Crystal  Space group  Theory  Optical index n  n$_{max}$ − n$_{min}$  experimental value
thorite (ThSiO$_{4}$)  -  r2SCAN, of the electrons alone, at long wavelengths  1.872  0.058  refractive index 1.8 (thorite, at 589 nm, anisotropic crystal)
tetragonal LaOBr  P4/nmm  r2SCAN, of the electrons alone, at long wavelengths  2.074  0.075  LaOBr (tetragonal, P4/nmm): refractive index 2 (Tb- or Tm-doped phosphor)
cubic Ra$_{2}$BeF$_{6}$  Fm-3m  r2SCAN, of the electrons alone, at long wavelengths  1.580  0.000  -
CaPbHgO4  P2/m  r2SCAN, of the electrons alone, at long wavelengths  2.381  0.052  -
tetragonal GeO$_{2}$  I-42d  r2SCAN, of the electrons alone, at long wavelengths  1.620  0.010  GeO2 (amorphous): refractive index 1.62; GeO2 (hexagonal, P3121): size of the birefringence 0.04
γ-MgH$_{2}$  Pbcn  r2SCAN, of the electrons alone, at long wavelengths  1.927  0.020  MgH2 (alpha, rutile type, P42/mnm): refractive index 1.95 (at 589.3 nm, in the basal plane, optical measurement)
trigonal BiTiSbO$_{6}$  P312  r2SCAN, of the electrons alone, at long wavelengths  2.326  0.066  -
YOBr  P4/nmm  r2SCAN, of the electrons alone, at long wavelengths  1.944  0.169  -